## Ta3Nb3Zn2 (R-3), 2 + 2 superlattice
PBEsol results
volume: 17 A^3/atom

## ordered Hf0.5Zr0.5S0.5Se1.5 (Pm)
rev-vdW-DF2 results
volume: 24 A^3/atom

## Zr2SnPt (C2/m), 4 + 4 superlattice
MACE-MPA-0 (machine-learned potential) results
volume: 21 A^3/atom

## BaCoLa2 (R3m)
PBEsol results
volume: 35 A^3/atom

## ordered Hf0.5Zr0.5TiGe (P4mm), superlattice period 1 + 1
PBEsol results
volume: 17 A^3/atom

## CuNaS3Zr (Cmcm)
r2SCAN results
volume: 19 A^3/atom

## AgAsIn3SbSe2 (Pmm2), superlattice period 1 + 1
PBEsol results
volume: 29 A^3/atom

## TaMnO2F4 (P4/mmm), 1 + 1 superlattice
r2SCAN results
volume: 15 A^3/atom

## Cs2MnCdBr6 (P-3m1), 1 + 1 superlattice
PBEsol results
volume: 33 A^3/atom

## Er2BiSe (R-3m)
PBEsol results
volume: 27 A^3/atom

## La2NiPtCu4 (Pm), 1 + 1 superlattice
PET-OMat-S (machine-learned potential) results
volume: 19 A^3/atom

## Al2CuLiS2Se2 (C2), superlattice period 1 + 1
PET-OMat-S (machine-learned potential) results
volume: 21 A^3/atom

## Co2PtGa3 (P4/mmm)
SevenNet-0 (machine-learned potential) results
remark: doubtful: it relaxed to a cell whose proportions differ from the given one's by over 8%
volume: 13 A^3/atom

## MoTi8V (P4/n), superlattice period 2 + 2
PBEsol results
volume: 16 A^3/atom

## zinc-blende HgSe (F-43m)
CHGNet 0.3.0 (machine-learned potential) results
volume: 31 A^3/atom
expt.: volume 28.15 Å³/atom (diffraction)

## CuIrAl4 (P4/mmm), 1 + 1 superlattice
HSE06 results
volume: 16 A^3/atom

## MgGeSb2 (I-42d)
HSE06 results
volume: 31 A^3/atom

## ordered Sr0.5Ca0.5Ir (Pmc2_1)
PET-OMAD-S (machine-learned potential) results
volume: 26 A^3/atom

## GaKOS (Pmm2)
SevenNet-0 (machine-learned potential) results
volume: 21 A^3/atom

## MnTe (Fm-3m)
PBEsol results
remark: not the ground state
volume: 22 A^3/atom
expt.: MnTe (P63/mmc): volume 25.20 Å³/atom (diffraction)

## cobalt monosilicide (CoSi) (C2/m)
PBEsol results
volume: 11 A^3/atom

## Sn3Se (Pmm2)
PBEsol results
volume: 27 A^3/atom

## AgCo2CuTi2W2 (Pm), superlattice period 2 + 2
PBEsol results
volume: 14 A^3/atom

## disodium metasilicate (Na2SiO3) (Cmc2_1)
PBEsol results
volume: 13 A^3/atom
expt.: volume 12.58 Å³/atom (diffraction)

## InGa3PNAs2 (Pm), 2 + 2 superlattice
PBEsol results
volume: 20 A^3/atom

## MgSeSnTe (P6_3mc)
SG4 results
volume: 30 A^3/atom

## Al4LuNi2Sc (Amm2), superlattice period 1 + 1
r2SCAN results
volume: 16 A^3/atom

## C15 NbCo2 (Fd-3m)
PBEsol results
volume: 12 A^3/atom
expt.: volume 12.95 Å³/atom (diffraction)

## Ba2HFI2 (P21/m), 2 + 2 superlattice
LDA results
volume: 27 A^3/atom

## As2Ga3In3Sb4 (C222), superlattice period 1 + 1
PBEsol results
volume: 23 A^3/atom

## NbCuNi (Imma), 1 + 1 superlattice
SevenNet-l3i5 (machine-learned potential) results
volume: 13 A^3/atom

## CuSF (C2/m)
rVV10 results
volume: 15 A^3/atom